DFT results

## KI in Fm-3m
B3LYP results
formation enthalpy: -1.72 eV atom⁻¹
lab value: formation enthalpy -327.7 kJ/mol (298 K, thermochemical tables)

## γ-Si3N4 in Fd-3m
HSE06+D3 results
Debye temperature: 1356 K
lab value: Si3N4 (phase not stated): Debye temperature 1248 K

## ZnNa2Ge2S6 in #9
BEEF-vdW results
computed Eg (direct): 2.29 eV
lab value: band gap 3.25 eV

## Mo2S3 in #11
rev-vdW-DF2 results
V/N: 16.4 Å^3/atom
lab value: volume 16.48 Å³/atom (diffraction)

## TlBiTe2 in R-3m
r²SCAN0 results
V/N: 35.4 Å^3/atom

## CdI2-type MgI2 in #164
r²SCAN+rVV10 results
formation enthalpy: -1.22 eV atom⁻¹
lab value: formation enthalpy -366.94 kJ/mol (298 K)

## hexagonal MgB2
PET-MAD (a learned potential that was trained on r²SCAN), at its own relaxed structure and not DFT's results
V/N: 9.4 Å^3/atom
lab value: volume 9.68 Å³/atom (diffraction)

## Sn4As3 in #166
BEEF-vdW results
remark: the same as without the splitting, since it is a metal in BEEF-vdW
highest zone-center phonon frequency with LO-TO splitting: 162 cm-1

## In5CoCe in #123
RPBE results
formation enthalpy: -0.24 eV atom⁻¹

## trippkeite CuAs2O4
LDA results
remark: the highest of several in any direction
zone-centre longitudinal optic mode frequency: 745 cm-1

## AlB2-type VB2 in #191
LDA results
V/N: 7.5 Å^3/atom
lab value: volume 7.82 Å³/atom (diffraction)

## SrO2 in #139
BEEF-vdW results
cell length a: 3.581 angstrom
lattice parameter c: 6.921 angstrom
lab value: a = 3.57, c = 6.63 Å (tetragonal, X-ray diffraction)

## FeB-type ZrSi
MACE-MPA-0 (a learned potential that was trained on PBE), at its own relaxed structure and not DFT's results
V/N: 17.6 Å^3/atom
lab value: volume 17.41 Å³/atom (diffraction)

## La4InSbS9 in P41212, on the r2SCAN structure
HSE06 results
computed band-gap energy: 3.21 eV
lab value: optical gap 2.07 eV

## Sn2Na3ClF6 in #167
r²SCANh results
V/N: 16.9 Å^3/atom

## Pb7O7BBr3 in #15
HSE06+D3 results
computed band-gap energy: 2.69 eV

## SmK3As2S8 in #15, on the r2SCAN+rVV10 structure
G₀W₀@HSE06 results
remark: 4f levels left out
computed band-gap energy: 3.82 eV
lab value: band gap 2.2 eV (UV/vis/NIR spectroscopy)

## In2Zn2S5 in #160
r2SCAN results
V/N: 22.1 Å^3/atom
lab value: volume 22.00 Å³/atom (diffraction)

## Fe2BP3O12 in #176
PBE results
computed band-gap energy: 1.34 eV

## geikielite (TiMgO3) in #148
B3LYP results
remark: the highest polar mode's
long-wavelength transverse optical (TO) phonon frequency: 714 cm-1

## monoclinic CuF2 in #14
OFR2 results
remark: in its own antiferromagnetic order
magnetic moment: 0.00 Bohr magnetons per atom

## chalcopyrite AlCuS2
AM05 results
G_iso: 36.8 GPa
E (polycrystalline average): 97.0 GPa
ν_iso: 0.316
single-crystal elastic constant C11: 117 GPa
single-crystal elastic constant C12: 70.3 GPa
single-crystal elastic constant C13: 73.6 GPa

## Li(H2SeO3)(HSeO3) in Pc, on the r2SCAN structure
PBEsol-1/2 results
computed Eg (direct): 5.72 eV
lab value: optical gap 4.9 eV (single crystal, 293 K, optical absorption edge)

## CsBa2SnS4Cl in P21/c
r²SCAN+rVV10, corrected for spin-orbit coupling results
formation enthalpy: -1.86 eV atom⁻¹

## strontium hexaferrite (Fe12SrO19)
r²SCAN0 results
cell length a: 5.861 angstrom
lattice parameter c: 22.896 angstrom
lab value: a = 5.885 Å (magnetoplumbite)

## Gd5Si3 in P63/mcm
r²SCAN0 results
cell length a: 8.625 angstrom
lattice parameter c: 6.388 angstrom
lab value: a = 8.51 Å

## roquesite (InCuS2)
revPBE+D3 results
computed band-gap energy: 0.15 eV
lab value: band gap 1.55 eV (bulk)

## c-BP
PBE0 results
total (electronic + ionic) dielectric constant: 8.3
lab value: static permittivity 11

## Cd2EuP2 in #164
r²SCAN0 results
cell length a: 4.333 angstrom
lattice parameter c: 7.206 angstrom
lab value: a = 4.324, c = 7.179 Å (powder X-ray diffraction)

## RbTi2(PO4)3 in R-3c
RPBE results
G_iso: 54.6 GPa
E (polycrystalline average): 140 GPa
ν_iso: 0.280
single-crystal elastic constant C11: 155 GPa
single-crystal elastic constant C12: 59.8 GPa
single-crystal elastic constant C13: 85.2 GPa

## Sn2Mn in #140
r²SCAN0 results
formation enthalpy: 0.10 eV atom⁻¹
lab value: formation enthalpy -27.4 kJ/mol (tetragonal, 298 K)

## GaSb-I, on the r2SCAN+rVV10 structure
G₀W₀@r²SCAN results
computed band-gap energy: 1.03 eV
lab value: band gap 0.67 eV (direct)